| formula | space group | system | theory | remark | bulk modulus [GPa] | expt. |
|---|---|---|---|---|---|---|
| Fe3Zn | Fm-3m, No. 225 | - | DFT-r2SCAN | doubtful: the cell is unstable against strain in DFT | 158 | - |
| monoclinic fergusonite LuNbO4 | - | - | PET-OMat-S (machine-learned potential) | - | 148 | - |
| Be4FeGe | F-43m | on the lattice of Be4FeSi | BEEF-vdW | - | 196 | - |
| Cr2Te3 | R-3, No. 148 | - | SevenNet-0 (machine-learned potential) | - | 37 | - |
| Ru2RhCo4Ni | P4/mmm, No. 123 | - | DFT-r2SCAN | doubtful | 204 | - |
| Pd2Co3Ni2 | R3m, No. 160 | - | SevenNet-0 (machine-learned potential) | - | 222 | - |
| Sr2MgAl3 | Cm, No. 8 | - | DFT-r2SCAN | - | 40 | - |
| Ti2Ta5 | R-3m, No. 166 | - | EAM (force field) | - | 157 | - |
| Ca2MgAuN | P4/mmm | - | SOGGA | - | 67 | - |
| Ni3Fe | Pmmm | - | DFT-PBEsol | - | 224 | - |
| Pb3BeSSe3 | Cm | - | DFT-HSE06 | - | 25 | - |
| MnRhP | P-62m, No. 189 | - | DFT-r2SCAN | - | 166 | bulk modulus 213.5 GPa (high-pressure X-ray diffraction) |
| Rb2Sc2P2S | I4/mmm, No. 139 | - | PET-MAD-S 1.6 (machine-learned potential) | - | 32 | - |
| Ti2FeF9 | P-3m1, No. 164 | - | CHGNet 0.3.0 (machine-learned potential) | - | 79 | - |
| Zr5C4O | Immm | - | DFT-r2SCAN | - | 224 | - |
| KNaSrCaI6 | R3, No. 146 | - | MACE-MPA-0 (machine-learned potential) | - | 14 | - |